DFT results

crystal	symmetry	functional	remark	maximum zone-center phonon frequency (no LO-TO splitting) [cm⁻¹]	observed
Li8Al6Ti6TaNb9O50	P1	DFT-r2SCAN	without LO-TO splitting	1057	-
monoclinic scandium oxide	-	DFT-r2SCAN	without LO-TO splitting	686	Sc2O3 (Ia-3): highest zone-centre phonon = 669 cm⁻¹ (powder, Raman)
Na2KPO4	Pmn2_1	DFT-r2SCAN	without LO-TO splitting	1054	-
RuTi2O6	P4_2/mnm	DFT-r2SCAN	without LO-TO splitting	790	-
Nb3Cr2ScO12	P2/c	PBEsol+U	without LO-TO splitting	824	-
lithium aluminate	Ia-3d	DFT-r2SCAN	without LO-TO splitting	939	-
ordered In0.125Ga0.875N	Cm	r2SCANh	without LO-TO splitting	709	-
bismuth tantalate	C2/c	r2SCANh	without LO-TO splitting	777	-